Computed values

With AM05, we obtain for rock salt TiC in Fm-3m (under 3 GPa) an atomic volume of 9.8 Å3/atom. Measurements on TiC (Fm-3m) at ambient pressure find a volume of 10.13 Å³/atom (diffraction).
Calculations on aluminum nitride (AlN) (biaxial ε∥ = -0.75%, (0001) plane) with AM05 yield an atomic volume of 10.4 Å3/atom. Measurements on unstrained AlN (P63mc) find a volume of 10.43 Å³/atom (diffraction).
With PBEsol, we obtain for B1 CdO (under 8 GPa) an atomic volume of 12.4 Å3/atom. As measured, CdO (Fm-3m) at ambient pressure has a volume of 12.94 Å³/atom (diffraction).
Calculations on the Ca-Ag compound Ca3Ag in Pm-3m with PET-OMAD-S (machine-learned potential) yield an atomic volume of 30.8 Å3/atom.
With RPBE, we obtain for KCaF3 fluoroperovskite in Pm-3m an atomic volume of 19.1 Å3/atom.
Calculations on B1 BaSe with PBE yield an atomic volume of 36.9 Å3/atom. In the lab, it shows a volume of 35.94 Å³/atom (diffraction).
Calculations on In4P3Bi in P-43m with PET-OMAD-S (machine-learned potential) yield an atomic volume of 28.1 Å3/atom.
Calculations on ScGaN2 in P3m1 with PET-OMat-S (machine-learned potential) yield an atomic volume of 13.2 Å3/atom.